Computed values

ZnCrF6 (space group #148), under uniaxial strain of -2.4% in the [0001] direction by HSE06 hybrid DFT => volume per atom 12.9 Å^3/atom
GaAl2P2Sb (space group #119), biaxially strained by +1% in the (001) plane by r2SCAN meta-GGA => volume per atom 23.4 Å^3/atom
Mo8FeW (space group #2) by PET-OMat-S (machine-learned potential) (remark: not the ground state) => volume per atom 15.5 Å^3/atom
Zr2Pt3Al (space group #166) by HSE06 hybrid DFT => volume per atom 16.9 Å^3/atom
SrGaSi (space group #47) by GGA-PBEsol => volume per atom 23.2 Å^3/atom
scheelite-type HfSiO4 (space group #88) by GGA-PBEsol => volume per atom 9.7 Å^3/atom [measured: HfSiO4 (I41/amd): volume = 10.73 Å³/atom (diffraction)]
NaCaAs (space group F-43m) by MS2 => volume per atom 27.6 Å^3/atom
Mg2IrAl3 (space group #166) by r2SCAN meta-GGA => volume per atom 16.6 Å^3/atom
Rb3NbO4 (space group I4/mmm) by MACE-MPA-0 (machine-learned potential) => volume per atom 18.9 Å^3/atom
VCo3Al2 (space group P4/mmm) by GGA-PBEsol => volume per atom 11.4 Å^3/atom
CsRbCaI4 (space group #107) by PET-MAD-S 1.6 (machine-learned potential) => volume per atom 50.6 Å^3/atom
TaMnRh2 (space group #123) by PET-OMat-S (machine-learned potential) => volume per atom 14.6 Å^3/atom
chalcopyrite CuInS2 (space group #122) by DFT-LDA => volume per atom 20.3 Å^3/atom [measured: volume = 21.20 Å³/atom (diffraction)]
Be4GeSn (space group #166) by PET-OMAD-S (machine-learned potential) => volume per atom 14.3 Å^3/atom
Nb2Sn (space group Cmmm) by GGA-PBEsol => volume per atom 18.5 Å^3/atom
CoRh (space group #38) by HSE06 hybrid DFT (remark: doubtful) => volume per atom 13.3 Å^3/atom